First-principles data

Compound & Space group & System & lab value & Theory & Result \\
\hline
In$_{3}$ZnAsTe$_{4}$ & P1 & P1 atomic arrangement with 39% mixed pairs & - & r2SCAN & energy of formation -0.47 eV per atom \\
NiAs-type ZrTe & - & - & volume = 22.49 Å³/atom (diffraction) & HSE06 & volume 23.5 Å³ per atom \\
FeNi7B4 & Cmm2 & - & - & r2SCAN & energy of formation -0.26 eV per atom \\
TaW6Mo & P4/mmm & - & - & r2SCAN & density of states within about 0.2 eV of the Fermi level 0.349 states/eV per atom \\